First-principles data

TbMnO3 (Pnma) by r2SCAN → formation energy per atom -3.05 eV per atom
orthorhombic Ra<sub>2</sub>Ba<sub>3</sub>Br<sub>10</sub> (Immm) by r2SCAN+rVV10 → formation energy per atom -2.51 eV per atom
rhombohedral Mg<sub>2</sub>CrReO<sub>6</sub> (R3) by r2SCAN+rVV10 → formation energy per atom -2.38 eV per atom
Cs₂RuCl₇ (Fm-3m) by r2SCAN+rVV10 → formation energy per atom -1.35 eV per atom
orthorhombic YbUO<sub>2</sub>N (Pnma) by r2SCAN → formation energy per atom -2.86 eV per atom
trigonal gallium germanium telluride (P-3m1) by r2SCAN+rVV10 → formation energy per atom -0.28 eV per atom
orthorhombic Cs<sub>5</sub>AuSe<sub>3</sub> (Cccm) by r2SCAN+rVV10 → formation energy per atom -1.09 eV per atom
trigonal gallium nitride (P3m1) by r2SCANh → formation energy per atom -0.67 eV per atom [measured: GaN (P63mc): formation enthalpy = -100 kJ/mol]
tetragonal Ba<sub>3</sub>FeTe<sub>2</sub>I<sub>4</sub> (P4<sub>2</sub>/m) by r2SCAN+rVV10 → formation energy per atom -1.61 eV per atom
beta-NaFeO2-type lithium thioindate by PBE → formation energy per atom -0.96 eV per atom
tetragonal LiAcF<sub>4</sub> (I4<sub>1</sub>/a) by r2SCAN+rVV10 → formation energy per atom -4.06 eV per atom
Mn3InC (R-3m) by PBE → formation energy per atom 0.04 eV per atom
LiMn2Ir4Si2 (I4/mmm) by r2SCAN → formation energy per atom -0.52 eV per atom
Ta2NbSiB (Cmmm) by PBE → formation energy per atom -0.62 eV per atom
orthorhombic Tl<sub>3</sub>TiF<sub>6</sub> (Immm) by r2SCAN+U → formation energy per atom -2.63 eV per atom
BaZn2Ge2O7 (Cmcm) by r2SCAN → formation energy per atom -2.06 eV per atom
tetragonal RhPtCd<sub>2</sub>H<sub>2</sub> (P4/mmm) by r2SCAN → formation energy per atom -0.16 eV per atom
RbCuZnS2 (I-4m2) by r2SCAN → formation energy per atom -0.91 eV per atom
Cu3SnSe2S2 (Pmn21) by PBE → formation energy per atom -0.30 eV per atom
Na2Ni3O6 (C2/m) by r2SCAN → formation energy per atom -1.32 eV per atom
LaI2 (I4/mmm) by r2SCAN+rVV10 → formation energy per atom -1.65 eV per atom
monoclinic CrTi<sub>2</sub>O<sub>6</sub> (C2/m) by r2SCAN+U+rVV10 → formation energy per atom -2.82 eV per atom
tetragonal RbLa<sub>2</sub>Ti<sub>2</sub>NbO<sub>10</sub> (P4mm) by r2SCAN → formation energy per atom -3.34 eV per atom
orthorhombic LaMg<sub>2</sub>Ni (Cmcm) by r2SCAN → formation energy per atom -0.21 eV per atom